formula & symmetry & system & functional & result & lab value \\
\hline
CaYPS & R3m & - & hybrid DFT (HSE06) & calculated Eg^dir 2.000 eV & - \\
alpha-Bi₂SeO₅ & - & biaxial ε∥ = -1.6%, (100) plane & RS-DDH & calculated Eg^dir 4.490 eV & - \\
Rb2NaLiSe2 & P-4m2 & on the lattice of Cs2NaLiSe2 & hybrid DFT (HSE06) & calculated Eg^dir 2.955 eV & - \\
Ga₂S₂Te & Cc & uniaxial strain ε = -1.5% along [100] & hybrid DFT (HSE06) & calculated Eg^dir 2.667 eV; strain energy per atom 0.895 meV/atom; σ (uniaxial, tension positive) -0.743 GPa & - \\
Al₃P₂As & P3m1 & +2.25% biaxial strain in (0001), no Poisson relaxation & hybrid DFT (HSE06) & calculated Eg^dir 2.993 eV & - \\
Hf₃N₄ & R3̄m & - & r2SCAN0 & calculated Eg^dir 3.472 eV & Hf3N4 (I-43d): band gap 1.8 eV (at an unstated temperature, by x-ray absorption and emission) \\
ThCu₂Br₆ & P3̄1m & - & SCAN & calculated Eg^dir 2.472 eV & - \\
tetragonal WPbO₄ & - & I41/a symmetry prior to optimization & MS-B86bl & calculated Eg^dir 3.595 eV & band gap 3.9 eV (scheelite) \\
InAgGeO₄ & I4̄ & - & DD-RSH-CAM & calculated Eg^dir 4.146 eV & - \\
Al₃PSb₂ & P3m1 & cell parameters taken from Ga₃PSb₂ & DFT (r2SCAN) & calculated Eg^dir 0.471 eV & - \\
B₂CS & I4̄2d & - & SCAN & calculated Eg^dir 1.632 eV & - \\
Sc₂CsRbSe₄ & P6̄m2 & - & DFT (PBEsol) & calculated Eg^dir 1.993 eV & - \\